Simulation summary

HfZrBSi (P4/mmm, No. 123) / PBEsol (remark: doubtful) / Drude plasma energy ħω_p along the c axis: 5.455 eV
HfWCN (P3m1, No. 156), on the lattice of NbWCN / r²SCAN (remark: doubtful) / Drude plasma energy ħω_p along the c axis: 1.192 eV
AlWC2 (P-6m2, No. 187) / PBEsol / Drude plasma energy ħω_p along the c axis: 7.022 eV / ⟨ρλ⟩ (orientational average): 11.52 10⁻¹⁶ Ω m² / basal-plane ρλ: 14.46 10⁻¹⁶ Ω m² / product of resistivity and electron mean free path along the c direction: 8.193 10⁻¹⁶ Ω m² / Poisson's ratio (Hill): 0.320 / aggregate compressional wave velocity VP: 6.700 km/s
WC-type NbN (P-6m2), at 3 GPa / AM05 (remark: doubtful) / Drude plasma energy ħω_p along the c axis: 1.452 eV; vs measured: NbN (Fm-3m): plasma energy 9.15 eV (film, Drude-Lorentz fit to a published dielectric function)
V2CN (P-6m2) / PBEsol / Drude plasma energy ħω_p along the c axis: 7.230 eV / ⟨ρλ⟩ (orientational average): 7.940 10⁻¹⁶ Ω m² / basal-plane ρλ: 14.59 10⁻¹⁶ Ω m² / product of resistivity and electron mean free path along the c direction: 4.153 10⁻¹⁶ Ω m² / Poisson's ratio (Hill): 0.327 / aggregate compressional wave velocity VP: 8.859 km/s
Pt2Al3 (P-3m1, No. 164), -1.5% biaxial strain in the (0001) plane / PBEsol (remark: doubtful) / Drude plasma energy ħω_p along the c axis: 4.296 eV
hexagonal HfB2 / PBEsol (remark: doubtful) / Drude plasma energy ħω_p along the c axis: 4.587 eV
AgAlSi (P4/nmm, No. 129) / r²SCAN (remark: doubtful) / Drude plasma energy ħω_p along the c axis: 3.401 eV
body-centered cubic W, -3% biaxial strain in the (001) plane / PBE / Drude plasma energy ħω_p along the c axis: 8.069 eV / ⟨ρλ⟩ (orientational average): 7.063 10⁻¹⁶ Ω m² / basal-plane ρλ: 6.998 10⁻¹⁶ Ω m² / product of resistivity and electron mean free path along the c direction: 7.197 10⁻¹⁶ Ω m²; vs measured: W (Im-3m): product of resistivity and mean free path 10.1 10⁻¹⁶ Ω m² (film, by Fuchs' model, Fuchs-Sondheimer fit of resistivity against thickness); unstrained W (Im-3m): plasma energy 6.2 eV (295 K, Drude fit)
Ti2AgAl (I4/mmm, No. 139) / PBEsol / Drude plasma energy ħω_p along the c axis: 4.042 eV / ⟨ρλ⟩ (orientational average): 7.704 10⁻¹⁶ Ω m² / basal-plane ρλ: 6.581 10⁻¹⁶ Ω m² / product of resistivity and electron mean free path along the c direction: 11.69 10⁻¹⁶ Ω m²
TiB2 (P6/mmm), on the lattice of ZrB2 / PBEsol (remark: doubtful) / Drude plasma energy ħω_p along the c axis: 3.276 eV
Y2B (R-3m, No. 166), on the lattice of Y2C / r²SCAN (remark: doubtful) / Drude plasma energy ħω_p along the c axis: 2.278 eV / ⟨ρλ⟩ (orientational average): 11.09 10⁻¹⁶ Ω m² / product of resistivity and electron mean free path along the c direction: 17.70 10⁻¹⁶ Ω m²
cubic ZrC, +1.5% biaxial strain in the (001) plane / r²SCAN (remark: doubtful) / Drude plasma energy ħω_p along the c axis: 3.183 eV
TiNbB (P3m1, No. 156) / PBEsol (remark: doubtful) / Drude plasma energy ħω_p along the c axis: 2.396 eV
Ti2NbCN2 (I4/mmm) / PBEsol (remark: doubtful) / Drude plasma energy ħω_p along the c axis: 4.154 eV
TaCo2Al (P4/mmm), on the lattice of TaRu2Al / PBEsol / Drude plasma energy ħω_p along the c axis: 3.392 eV / ⟨ρλ⟩ (orientational average): 18.60 10⁻¹⁶ Ω m² / basal-plane ρλ: 17.03 10⁻¹⁶ Ω m² / product of resistivity and electron mean free path along the c direction: 22.82 10⁻¹⁶ Ω m²